Computed values

With PBEsol, we obtain for In2CO (No. 166) a ΔHf of -0.04 eV/atom.

Calculations on RbInC2O6 (No. 148) with optB86b-vdW yield a theoretical band gap Eg of 3.35 eV.

In experiments on unstrained CuAlO2 (R-3m), the static permittivity is 9.3 (single crystal, in the basal plane, infrared reflectance and fringe fit). With r²SCAN+D3(BJ)-ATM, we obtain for 2H-CuAlO2 (P63/mmc) (-1.2% biaxial strain in the (11-20) plane) a low-frequency dielectric constant of 8.9.

Calculations on CuAg2VTe4 (No. 111) with LDA (remark: doubtful) yield an average electron effective mass of 1.48 mₑ.

With LDA, we obtain for Y2O2BrI (No. 99) an incompressibility of 41 GPa.

Calculations on SrCaHf2N4 (No. 99) (-0.8% biaxial strain in the (001) plane) with WC yield a theoretical smallest direct gap of 1.596 eV.

With HSE06+BSE, we obtain for SrThBr6 (No. 148) (+1% biaxial strain in the (0001) plane) (remark: doubtful) a binding energy of the lowest zero-momentum exciton of 1.634 eV, a lowest optically allowed excitonic transition energy of 3.993 eV and an index of refraction n at a wavelength of 589 nm accounting for electron-hole attraction of 1.962.

Calculations on SrCa3P2 (No. 166) with rVV10 yield a ΔHf of -0.88 eV/atom.

Calculations on YZrF6 (No. 225) (+0.5% uniaxial strain along [110]) with OFR2 yield a theoretical band gap Eg of 0.00 eV.

Calculations on Hf2TiSe4Te2 (P3m1) with LDA yield a N(E) within ~0.2 eV of EF of 0.271 states/eV per atom.

Calculations on Al2AsSb (No. 160) with PBEsol yield a polycrystalline shear wave velocity of 2.870 km/s and a θD from the mean sound velocity of 320.8 K.

Calculations on TaCr7 (No. 139) with PET-OMat-S (machine-learned potential) yield a c44 of 81.08 GPa, an isotropic Poisson ratio (VRH) of 0.301, a longitudinal sound speed in the polycrystalline material of 6.134 km/s, a polycrystalline shear wave velocity of 3.275 km/s and a θD from the mean sound velocity of 470.3 K.

With LDA, we obtain for Y2ScInN4 (No. 123) a softest optical mode frequency at q = 0 (negative if unstable) of -173.9 cm-1.

With r²SCAN+SOC, we obtain for W2IrNi (No. 25) (+3% uniaxial strain along [100]) a V/N of 14.3 A^3/atom.

Calculations on Sn2Si3Ge3 (No. 6) with HSE06 yield a longitudinal sound speed in the polycrystalline material of 5.453 km/s, a polycrystalline shear wave velocity of 3.287 km/s and a θD from the mean sound velocity of 372.0 K.

Calculations on Sc2VMoGa2 (P-4m2) with r2SCAN (remark: doubtful) yield a net magnetic moment μ of 0.10 Bohr magnetons per atom.